Al₄CoNi₃ (P4/mmm), ε_biax = -1.5% in the (001) plane; PBEsol; mean atomic volume: 11.5 A^3/atom
C₂MoV (R3̄m); PBEsol; mean atomic volume: 9.5 A^3/atom
Al₃O₇Ta (C222₁); PBEsol; mean atomic volume: 10.0 A^3/atom
Al₃GaO₁₂Zn₆ (Cm), under uniaxial strain of +1% in the [001] direction; MACE-MPA-0 (machine-learned potential); mean atomic volume: 11.1 A^3/atom
face-centered cubic Co; MACE-MPA-0 (machine-learned potential); mean atomic volume: 10.9 A^3/atom; vs measured: volume 11.13 Å³/atom (diffraction)
BGa₂InN₄ (Pm); PBEsol; mean atomic volume: 10.8 A^3/atom
Co₂NbRu₂Ta (Imm2); r2SCAN; mean atomic volume: 13.9 A^3/atom
CO2 (P3221), at 5 GPa; SevenNet-l3i5+D3(BJ) (machine-learned potential); mean atomic volume: 7.3 A^3/atom; vs measured: CO2 (Pa-3) at ambient pressure: volume 14.82 Å³/atom (150 K, diffraction)
B₃InP₄ (P4̄3m); PET-OMAD-S (machine-learned potential); mean atomic volume: 14.6 A^3/atom
NbVN2 (Pmm2); r2SCAN; mean atomic volume: 9.7 A^3/atom
AlIn₂Sb₃ (P3̄m1); PBEsol; mean atomic volume: 26.0 A^3/atom
Pb2MnS3 (C2/m), +0.8% biaxial strain in the (100) plane; PBEsol; mean atomic volume: 22.4 A^3/atom